According to PET-OMat-S (machine-learned potential), Ba6Re2N6O [R-3] has a volume per atom of 23.0 Å^3/atom.
According to SCAN, monoclinic GaB4AsSb4 [Cm, no. 8] (biaxial ε_∥ = -3.6%, (001) plane) has an average DOS within approximately ±0.2 eV of the Fermi level of 0.089 states/eV per atom.
According to DFT-PBEsol, tetragonal PtCo5Mn2 [P4mm, no. 99] (biaxial ε_∥ = +3%, (110) plane) has an a of 2.732 Å, a lattice constant c of 12.88 Å, a ρ of 10.38 g cm⁻³, a mean nearest-neighbor separation of 2.427 Å, a minimum first-shell distance around Mn of 2.419 Å and a longest Mn bond length in the first coordination shell of 3.096 Å.
According to DFT-PBEsol, Ag4B4TeSSe6 [P1] has a formation energy from the elements of -0.06 eV per atom.
At the DFT (LDA) level, tetragonal PdMn [P4/mmm, no. 123] (-0.75% strain applied along the [001] axis) shows an average DOS within approximately ±0.4 eV of the Fermi level of 0.560 states/eV per atom and a largest on-site spin moment of 3.690 μB. Experiment gives unstrained PdMn (CuAuI type, P4/mmm) an ordered moment of 4.4 μB (for Mn, 298 K, neutron diffraction).
According to DFT-r2SCAN, orthorhombic AuY [Cmcm, no. 63] has a volume per atom of 23.8 Å^3/atom. As measured, AuY (Pm-3m) has a volume of 22.54 Å³/atom (diffraction).
At the PET-OMAD-S (machine-learned potential) level, trigonal AlBNSb [P3m1, no. 156] (remark: doubtful: it includes the strain energy of another functional's geometry) shows a formation energy from the elements of -0.09 eV per atom.
At the PET-OMAD-S (machine-learned potential) level, CaIrO3-type magnesium metagermanate (biaxial ε_∥ = +2%, (100) plane) shows an elastic strain energy of 9.612 meV per atom and a half-trace of the in-plane stress tensor (compression negative) of 7.978 GPa.
At the HSE12s level, monoclinic Cu2Ag2Ni3 [C2/m, no. 12] (remark: doubtful: the cell isn't fully relaxed) shows a volume per atom of 14.1 Å^3/atom.
According to DFT-HSE06, orthorhombic Ga2AsP [Pmc2_1, no. 26] has an a of 3.930 Å, a unit cell dimension b of 6.803 Å, a lattice constant c of 6.469 Å, a ρ of 4.711 g cm⁻³ and a mean nearest-neighbor separation of 2.389 Å.
According to SevenNet-l3i5 (machine-learned potential), Sr6ZnIn [Cmmm] has a volume per atom of 44.6 Å^3/atom.
According to r²SCAN-L, hexagonal AlPd2Y [P6_3/mmc, no. 194] has a volume per atom of 18.8 Å^3/atom.
At the GAM level, Sc2V3Cu [R-3m] shows an average DOS within approximately ±0.2 eV of the Fermi level of 1.331 states/eV per atom.
At the DFT-PBEsol level, tetragonal Pd9FeTi2 [P4/mmm, no. 123] shows an average DOS within approximately ±0.4 eV of the Fermi level of 0.623 states/eV per atom, a spin polarization ratio near the Fermi energy of -26.71 %, a VRH shear modulus G of 91.38 GPa, a VRH-averaged elastic modulus E of 238.5 GPa, a single-crystal elastic constant C11 of 284.4 GPa and a single-crystal elastic constant C12 of 161.2 GPa.
According to HSE06+D3(BJ), trigonal C6H16ClN [P31c, no. 159] (at 1.5 GPa) has a theoretical energy gap of 7.53 eV.
According to DFT (LDA), orthorhombic Al6Cu2CaSr [Amm2, no. 38] has an average DOS within approximately ±0.2 eV of the Fermi level of 0.372 states/eV per atom.
According to r²SCAN+D3(BJ), trigonal Zr2Sn3SSe9 [P3m1, no. 156] (+1.5% strain applied along the [11-20] axis) has an elastic strain energy of 1.824 meV per atom and a uniaxial stress σ (positive in tension) of 1.532 GPa.
According to DFT-HSE06, Y3ScIn4O12 [Pm] has a theoretical energy gap of 4.31 eV.
At the vdW-DF2 level, tetragonal Ni3Co4Mo [I4/mmm, no. 139] (at 6 GPa) shows a magnetic moment of 0.51 μB per atom.
According to DFT-PBEsol, monoclinic AlSc3In2N6 [Pm, no. 6] has a formation energy from the elements of -1.14 eV per atom.
According to PET-OMAD-S (machine-learned potential), In2Ga5PBi6 [R3m] has a frequency of the lowest Γ-point optical mode (negative values denote imaginary frequencies) of 16.56 cm-1.
At the DFT-r2SCAN level, tetragonal Ni3FeCo2 [P4/mmm, no. 123] shows an average DOS within approximately ±0.2 eV of the Fermi level of 0.651 states/eV per atom, a spin polarization ratio near the Fermi energy of -62.04 % and a largest on-site spin moment of 2.866 μB.
According to rev-vdW-DF2, beta-SnSe [Cmcm] (+1% uniaxial strain along [001]) has an elastic strain energy of 0.434 meV per atom and a uniaxial stress σ (positive in tension) of 0.536 GPa.
According to r²SCAN+D3(BJ), C10H6O6 [C2/c] (remark: doubtful: two programs disagree under rVV10) has a volume per atom of 9.8 Å^3/atom. Experimentally, C10H6O6 (C2/c) has a volume of 10.47 Å³/atom (296 K, diffraction).
According to DFT-PBEsol, monoclinic PbCs2F2Br4 [C2/m, no. 12] has a volume per atom of 33.2 Å^3/atom.
According to rSCAN, trigonal CdGeSe [P3m1, no. 156] has a theoretical energy gap of 0.00 eV.
At the DFT-PBEsol level, MgZn3Se3Te [Imm2] shows a volume per atom of 24.7 Å^3/atom.
At the DFT-PBEsol level, trigonal InPd6Gd2 [P-3m1, no. 164] (-1.5% strain applied along the [0001] axis) shows a spin polarization ratio near the Fermi energy of -2.73 %, a largest on-site spin moment of 6.976 μB, an elastic strain energy of 1.001 meV per atom and a uniaxial stress σ (positive in tension) of -1.173 GPa.
At the DFT-r2SCAN level, CaNaAuGeS4 [C2] (-1.5% biaxial strain in the (010) plane) shows an electron effective mass of 0.57 m_0.
According to GFN1-xTB (tight binding), cubic ZnRh7 [Fm-3m, no. 225] (remark: without LO-TO splitting) has a highest-frequency Γ mode without LO–TO splitting of 219 cm-1.
According to rev-vdW-DF2, orthorhombic silicon phosphide [Cmc2_1, no. 36] has a volume per atom of 20.5 Å^3/atom. Measurements on it find a volume of 20.64 Å³/atom (293 K, diffraction).
At the GLLB-SC level, Cs4Au2AsP [Amm2] (-0.8% uniaxial strain along [100]) (remark: doubtful) shows an electron effective mass of 0.48 m_0.